First-principles data

r²SCAN predicts that Mg₇Se₃Te₄ (R3m) has an E_form of -1.21 eV/atom.

r²SCAN predicts that Hg₂Mg₄Te₃S₃ (P1) has a lowest zone-centre optic mode frequency (negative when imaginary) of 28.45 1/cm, an average electronic part of the relative permittivity of 5.867 and a mean long-wavelength refractive index of 2.422.

r²SCAN+rVV10 gives GeZr₂S₃Se₃ (P3m1) (+0.75% isotropic strain within the (10-10) plane) a strain-induced change in total energy of 0.654 meV atom⁻¹ and a mean in-plane stress (negative in compression) of 0.594 GPa.

r²SCAN predicts that NaCs₂SbSe₄ (I-42m) (remark: doubtful) has a hole effective mass mh* harmonically averaged over directions of 1.945 m0.

sX-LDA predicts that Li2AlF5 (P4/mmm) (remark: doubtful: the cell isn't fully relaxed) has a me* of 0.71 m0.

HSE06 predicts that ZnAuZr₂ (Pmmm) has an E_form of -0.36 eV/atom.

HSE06 gives Al₃Co₄Mo (P4/mmm) an atomic volume of 12.2 Å^3/atom.

HSE06 predicts that indium niobate (Pnc2) (+2.4% isotropic strain within the (001) plane) has a calculated minimum direct energy gap of 4.659 eV.

MS2 predicts that Ni2Al3In (Pn-3m) (remark: doubtful) has a near-Fermi-level density of states (DOS, window half-width ≈ 0.4 eV) of 0.394 states/eV per atom.

PET-MAD-S 1.6 (machine-learned potential) predicts that GaIn₂SbAs₂ (I-4m2) has an E_form of -0.30 eV/atom.

PBEsol gives Al₃RuMn₂ (P4/mmm) an atomic volume of 12.8 Å^3/atom.

MVS predicts that Mg₃SSe₂ (Immm) (at p = 5 GPa) has a calculated band gap of 3.24 eV.

PBEsol predicts that barium aluminate (Ama2) (+1% isotropic strain within the (001) plane) has a calculated minimum direct energy gap of 3.921 eV. As measured, BaAl2O4 (P63) has an optical gap of 6.5 eV (roughly, at 10 K, by ultraviolet excitation spectroscopy, on a powder).

rVV10 predicts that SnHfS₂Te₂ (P3m1) (remark: without LO-TO splitting) has a highest-frequency Γ mode without LO–TO splitting of 275 1/cm.

r²SCAN gives PtBaTl₂O₄ (I-4m2) a near-Fermi-level density of states (DOS, window half-width ≈ 0.2 eV) of 1.147 states/eV per atom.

PBEsol gives B2 InPd (+0.8% uniaxial deformation along [110]) a lowest zone-centre optic mode frequency (negative when imaginary) of 141.5 1/cm.

vdW-DF-cx predicts that B₂Al₄P₅As (P3m1) (+0.75% isotropic strain within the (0001) plane) has a calculated minimum direct energy gap of 0.725 eV.

PBEsol gives AlCu₄W (Cmmm) a lowest zone-centre optic mode frequency (negative when imaginary) of 131.1 1/cm, an e-ph coupling constant of 0.499 and an electronic mean free path at T = 300 K of 5.239 nm.

r²SCAN gives Fr2WOCl5 (I4mm) (at 4 GPa) a lowest zone-centre optic mode frequency (negative when imaginary) of 43.42 1/cm.

AM05 gives Rh₃Re (P6₃/mmc) an atomic volume of 13.6 Å^3/atom.

SG4 predicts that ordered Rb₀.₅K₀.₅Sr₀.₂₅Ca₀.₇₅Sb (Fmm2) (remark: doubtful: it includes the strain energy of another functional's geometry) has an E_form of -0.72 eV/atom.

r²SCAN predicts that Cu₂SrGeS₂Se₂ (C2) has a lowest zone-centre optic mode frequency (negative when imaginary) of 49.41 1/cm.

PET-MAD-S 1.6 (machine-learned potential) predicts that ordered Ba₀.₅Sr₀.₂₅Ca₀.₂₅ (Pmmm) has an E_form of 0.02 eV/atom.

r²SCAN+rVV10 predicts that ordered WNbGe₁.₅Si₂.₅ (P4mm) has an atomic volume of 14.5 Å^3/atom.